Simulation summary

We ran r2SCAN+D4 on Ag2PS3 in P-1 and found that its V/N is 20.8 Å3/atom. Measurements on Ag2PS3 (P212121) find a volume of 20.21 Å³/atom (diffraction). When Mg2Fe(CN)6 in P-31m is calculated with DFT-r2SCAN, the V/N is 13.1 Å3/atom. We ran DFT-r2SCAN on ZrFe4Ga4Al4 in I4/mmm and found that its calculated density is 6.33 g/cm^3, its signed distance to the hull of all other phases (positive above) is 2 meV atom⁻¹, its E_coh per atom is 4.16 eV atom⁻¹ and its DOS(EF) is 0.44 per eV per atom. We ran r2SCAN+U on CaNi4O8 in R-3m and found that its V/N is 11.9 Å3/atom.